First-principles data

Ru4Ir5Co3 (P3m1), Cu substituting for Ru (site 1 of 4), 25% Cu / AM05 / mean density of states in a window of roughly ±0.4 eV centred on E_F 1.077 states/eV per atom / electron spin polarization in an energy window around E_F -4.36 % / net μ_spin per cell 4.683 Bohr magnetons / highest spin magnetic moment among all atomic sites 1.420 Bohr magnetons
(001)-oriented monoclinic Cs₂ZrCl₄Br₂ surface (C2/m), 12.2 Å film / TM (remark: doubtful: it includes the strain energy of another functional's geometry) / surface energy per unit area 0.07 J/m²
Mg2Pb4S5Se (Pmm2) / r2SCAN meta-GGA / theoretical largest spacing between adjacent energy levels near the Fermi level 0.892 eV / theoretical HOMO-LUMO energy gap ΔE_HL 0.892 eV
trigonal Ni₆PtGe₄ (P3m1), Ge-site Sb (SbGe) (site 1 of 4), 1 in 12 / HSE06 hybrid DFT / mean density of states in a window of roughly ±0.4 eV centred on E_F 0.296 states/eV per atom
cubic Y₄AsSe₃ (Pm-3m), Se-site Cl (ClSe), 1 in 12 / DFT (PBEsol) / substitutional energy 1.16 eV
(100)-oriented tetragonal Cu₂CdSiS₄ surface (I-42m), 10.8 Å film / HSE06 hybrid DFT / theoretical direct band gap 2.234 eV; vs expt.: bulk Cu2CdSiS4 (orthorhombic, Pmn21): band gap 2.45 eV
wurtzite indium phosphide (P6₃mc), In-site Bi (BiIn), 1 in 24 / DFT (PBEsol) / theoretical largest spacing between adjacent energy levels near the Fermi level 0.360 eV / theoretical HOMO-LUMO energy gap ΔE_HL 0.360 eV; vs expt.: InP (P63mc): band gap 1.42 eV (nanostructure, 300 K, photoluminescence)
cubic YbIr₂ (Fd-3m), neutral N at an interstitial site (Nᵢ), 24-atom cell, Ir-rich / HSE06 hybrid DFT (remark: doubtful: it includes the strain energy of another functional's geometry) / defect formation enthalpy ΔH_f 0.72 eV
cubic DySe (dysprosium monoselenide) (Fm-3m) / DFT (PBEsol) / magnetic moment 2.22 μB/atom
(001)-oriented monoclinic Au₅Cu₄Ga₂ surface (C2/m), 9.6 Å film / DFT (PBEsol) / mean density of states in a window of roughly ±0.2 eV centred on E_F 0.353 states/eV per atom
tetragonal HfNi₂Si₂ (I4/mmm), Ni-site Mo (MoNi), 1 in 10 / EV93 / mean density of states in a window of roughly ±0.4 eV centred on E_F 0.549 states/eV per atom
hexagonal Nb₂V₃Fe (P6₃/mmc) / r2SCAN meta-GGA / mean density of states in a window of roughly ±0.4 eV centred on E_F 0.888 states/eV per atom
orthorhombic UMnO₄ (Imma), neutral Mn vacancy (VMn), 24-atom cell / PBEsol+U+SOC / theoretical HOMO-LUMO energy gap ΔE_HL 0.000 eV
monoclinic MgCdSn₄O₆ (Cm), neutral Sn vacancy (VSn) (site 4 of 4), 36-atom cell, from the pure elements / r²SCAN+D3(BJ) / defect formation enthalpy ΔH_f 2.32 eV
orthorhombic Ce₂Si₇ (Cmmm) / DFT (PBEsol) / theoretical VBM–CBM gap 0.00 eV
tetragonal Hf₄MoGe₃ (I4/mcm) / DFT (PBEsol) / compression modulus 161 GPa
tetragonal Y₂Pd₅Ge₂ (P4/mmm) / r2SCAN meta-GGA / density ρ 8.918 g/cm³ / mean nearest-neighbour (NN) spacing 2.637 Å / unit-cell edge length a 4.181 Å / unit-cell parameter c 9.109 Å / average bond length from Ge to its 5 closest atoms 2.457 Å
orthorhombic Rb₂H₂SeO₂Cl₄ (Cmc2₁), neutral H vacancy (VH) (site 1 of 2), 44-atom cell / DFT (PBEsol) / theoretical largest spacing between adjacent energy levels near the Fermi level 1.342 eV / theoretical HOMO-LUMO energy gap ΔE_HL 1.342 eV
hexagonal Ta₄InC₂P (P-6m2), Ta-site Nb (NbTa) (site 1 of 2), 1 in 16 / MACE-MPA-0 (machine-learned potential) / substitutional energy -0.14 eV
(100)-oriented tetragonal InAl₂P₂As surface (I-4m2), 8.0 Å film / r²SCAN+D4 / EA 4.08 eV
trigonal Sc₅Sb₃S (P-31m), S-site N (NS), 1 in 6 / r2SCAN meta-GGA / substitutional energy 0.64 eV
Hf2TaNbGe2 (Immm), (001) surface, 14.7 Å film / rev-vdW-DF2 / mean density of states in a window of roughly ±0.2 eV centred on E_F 0.566 states/eV per atom
(110)-oriented cubic WMn₂Si surface (Fm-3m), 8.1 Å film / HISS / mean density of states in a window of roughly ±0.2 eV centred on E_F 0.267 states/eV per atom / electron spin polarization in an energy window around E_F 24.60 % / highest spin magnetic moment among all atomic sites 3.446 Bohr magnetons
trigonal Mg₃Ir₂ZnSi₂ (P3m1), neutral Ir vacancy (VIr) (site 2 of 2), 32-atom cell / r2SCAN meta-GGA (remark: doubtful) / mean density of states in a window of roughly ±0.4 eV centred on E_F 0.172 states/eV per atom
cubic RhCoZnGa (F-43m), Ga-site Hg (HgGa), 1 in 8 / DFT (PBEsol) (remark: doubtful) / substitutional energy 2.14 eV
(001)-oriented orthorhombic Nb₁₁W surface (Immm), 9.8 Å film / DFT (PBEsol) / mean density of states in a window of roughly ±0.2 eV centred on E_F 1.250 states/eV per atom
tetragonal Sr₂ZnWO₆ (strontium zinc tungstate) (I4/m) / r2SCAN meta-GGA / volume 12.5 A^3/atom; vs expt.: Sr2ZnWO6 (Fm-3m): volume 12.59 Å³/atom (diffraction)
orthorhombic InBiO₄ (Cmmm), O-site Cl (ClO) (next to 2 Bi and 1 In), 1 in 16 / optB86b-vdW (remark: doubtful: it includes the strain energy of another functional's geometry) / substitutional energy 0.83 eV
(010)-oriented orthorhombic SnSiGe₂ surface (Imm2), 13.6 Å film, hydrogen-capped / HSE06 hybrid DFT / theoretical VBM–CBM gap 0.47 eV
L12 TaRh₃ (Pm-3m), Ta-site Mn (MnTa), 1 in 8 / r2SCAN meta-GGA / unit-cell edge length a 3.859 Å / average nearest-neighbor distance at the 12-coordinate dopant site 2.736 Å / change in cell volume per atom -0.372 %
(100)-oriented orthorhombic Pt₅Zn₂Al surface (Pbam), 8.1 Å film / DFT (PBEsol) / mean density of states in a window of roughly ±0.2 eV centred on E_F 0.531 states/eV per atom
(010)-oriented monoclinic CaLaCuTe₃ surface (P2₁/m), 8.6 Å film / TM / EA 3.29 eV